Calculated properties

K2MgI4 (space group I4/mmm)
functional: PET-MAD-S 1.6 (machine-learned potential)
volume: 42.1 Å³/atom

AuSn3 (space group Pm-3m)
functional: PET-OMAD-S (machine-learned potential)
volume: 23.7 Å³/atom

hcp rhenium (space group P6_3/mmc), at 7.5 GPa
functional: DFT-PBEsol
remark: doubtful
avg. Fermi velocity v_F: 5.294 10⁵ m/s

InGaN2 (space group P-4m2)
functional: PBE0
calculated VBM–CBM gap: 1.98 eV
measured: In0.5Ga0.5N (alloy, wurtzite, P63mc): band gap = 1.75 eV (film, 295 K, optical absorption)

MgGeN2 (space group P3m1), +1.5% biaxial strain in the (0001) plane
functional: AM05
total energy per atom referenced to zero strain: 4.690 meV per atom
average of the two in-plane principal stresses (tension taken as positive): 4.049 GPa

antifluorite magnesium silicide, -2.4% biaxial strain in the (001) plane
functional: DFT-PBEsol
remark: doubtful
ν (Hill average): 0.194
measured: unstrained Mg2Si (Fm-3m): Poisson's ratio = 0.18

rock-salt barium selenide, -1% uniaxial strain along [110]
functional: PBEsol+SOC
remark: doubtful
conduction-band effective mass: 0.38 m_0

2H-silicon carbide, +2.25% shear strain between [0001] and [11-20]
functional: PBE0
calculated VBM–CBM gap: 3.86 eV
measured: unstrained SiC (2H, P63mc): band gap = 3.3 eV (indirect)

RbYS2 (space group R-3m), +1.6% biaxial strain in the (0001) plane
functional: DFT-PBEsol
polycrystalline transverse sound velocity: 2.750 km s⁻¹
θ_D from the mean sound velocity: 302.4 K

ordered Na0.25Li0.75I (space group Pm-3m)
functional: rSCAN
volume: 29.2 Å³/atom

KTO (space group Pm-3m), -2.4% biaxial strain in the (001) plane
functional: PET-OMat-S (machine-learned potential)
total energy per atom referenced to zero strain: 23.26 meV per atom
average of the two in-plane principal stresses (tension taken as positive): -12.64 GPa

lithium carbodiimide (space group I4/mmm)
functional: DFT (LDA)
lowest Γ-point phonon frequency excluding acoustic modes (imaginary reported as negative): 293.8 1/cm